Ca1 O5 V3 [Cmcm, No. 63] (start: HSE06) was studied in spin-polarised G0W0@HSE06 (with PBEsol+U's spin-orbit coupling added), where its band gap by G0W0 from HSE06 with spin-orbit coupling equals 1.07 eV, its splitting of the conduction edge between the spins by G0W0 from HSE06 with spin-orbit coupling equals 0.00 eV and its margin from the conduction edge up to the lowest empty d level by G0W0 from HSE06 with spin-orbit coupling equals 0.00 eV.
Li2CdGeS4 [Pmn21] was studied in HSE06, on the structure from r2SCAN, of the electrons alone, at long wavelengths, where its birefringence in HSE06 equals 0.107 and its refractive index in HSE06 equals 2.095.
Ca5VO6 [C2/m] was studied in r2SCAN+U, where its bulk modulus equals 125 GPa.
Experiment gives HgS (F-43m) a density of 7.7 g/cm³ (black, cubic, 298 K). Experiment gives HgS (F-43m) an optical gap of 0.54 eV (film, absorption edge from transmission and reflection). β-HgS [F-43m] was studied in hybrid DFT (HSE06), where its calculated least direct gap equals 0.36 eV and its density equals 7.43 g/cm³.